Q: What does MACE-MPA-0 (machine-learned potential) give for ordered Hg0.5Zn0.5Se0.5S0.5 in Cc, No. 9 (under uniaxial strain of -2.4% in the [010] direction)?
A: The mean atomic volume is 25 A^3/atom.

Q: What does PBEsol give for ordered PbSe0.25S0.75 in Pm-3m, No. 221?
A: The mean atomic volume is 26 A^3/atom.

Task: estimate the HSE06+D3 result for AgCOP in P21/m, No. 11.
Answer: mean atomic volume 21 A^3/atom

Task: estimate the r2SCAN+D3(BJ)-ATM result for C15 Laves phase TaV2 ((111)-plane biaxial strain: -0.8%).
Answer: mean atomic volume 15 A^3/atom
In experiments on unstrained TaV2 (Fd-3m), the volume is 15.29 Å³/atom (diffraction).

Task: estimate the r²SCAN result for FeGe2 (iron germanide) in I4/mcm, No. 140 (at 9 gigapascals).
Answer: mean atomic volume 13 A^3/atom

Task: estimate the r²SCAN result for AlCdSbSe in R3m, No. 160 ((0001)-plane biaxial strain: -3%).
Answer: mean atomic volume 28 A^3/atom

Task: estimate the r2SCAN+D3(BJ) result for Zn6Te5S in Cm (-1% biaxial strain in the (001) plane).
Answer: mean atomic volume 26 A^3/atom

Task: estimate the SCAN+rVV10 result for 1T-SiTe2.
Answer: mean atomic volume 28 A^3/atom

Q: What does optB86b-vdW give for tetragonal HfO2?
A: The mean atomic volume is 11 A^3/atom.
Measurements on HfO2 (P21/c) find a volume of 11.53 Å³/atom (diffraction).

Task: estimate the LDA result for O3PdTe in P21/m, No. 11.
Answer: mean atomic volume 14 A^3/atom

Q: What does SevenNet-l3i5 (machine-learned potential) give for Sc3Al4Ge2 (scandium aluminum germanide) in P-62m, No. 189?
A: The mean atomic volume is 18 A^3/atom.

Q: What does vdW-DF-C09 give for KLaPo2 in P63/mmc?
A: The mean atomic volume is 40 A^3/atom.

Task: estimate the PBEsol result for Cs3Au3P2 in R-3m (+0.75% uniaxial strain along [11-20]).
Answer: mean atomic volume 31 A^3/atom

Task: estimate the SCAN result for HfFeIrIn intermetallic in F-43m, No. 216.
Answer: mean atomic volume 16 A^3/atom

Q: What does HSE06 give for Al2Ga2N3Sb in P3m1, No. 156 (at 5 gigapascals)?
A: The mean atomic volume is 14 A^3/atom.

Q: What does LDA give for ordered HfGeSe0.75S0.25 in I4mm, No. 107?
A: The mean atomic volume is 18 A^3/atom.

Task: estimate the r²SCAN result for Hf3O2S2Sc in P3m1, No. 156.
Answer: mean atomic volume 14 A^3/atom

Q: What does r²SCAN give for AlB3P2As2 in Cmm2?
A: The mean atomic volume is 15 A^3/atom.

Q: What does MACE-MPA-0 (machine-learned potential) give for Li3TaO4 in C2/m?
A: The mean atomic volume is 10 A^3/atom.
In the lab, Li3TaO4 (C2/c) shows a volume of 9.39 Å³/atom (diffraction).

Q: What does HISS give for ZrCdGa2 intermetallic in P4/mmm, No. 123 (at 1.5 gigapascals)?
A: The mean atomic volume is 18 A^3/atom.

Task: estimate the r²SCAN result for ordered Cd0.5Hg0.25Zn0.25Se0.75S0.25 in Pmm2, No. 25 ((001)-plane biaxial strain: -2.4%).
Answer: mean atomic volume 26 A^3/atom

Q: What does PBEsol give for Sc3Au2Zn intermetallic in P4/mmm, No. 123?
A: The mean atomic volume is 19 A^3/atom.

Task: estimate the PET-OMAD-S (machine-learned potential) result for rutile-type CaCl2.
Answer: mean atomic volume 28 A^3/atom
When CaCl2 (Pnnm) is measured, the volume is 28.09 Å³/atom (diffraction).

Task: estimate the r²SCAN result for Zr2AgZn in P4/mmm.
Answer: mean atomic volume 19 A^3/atom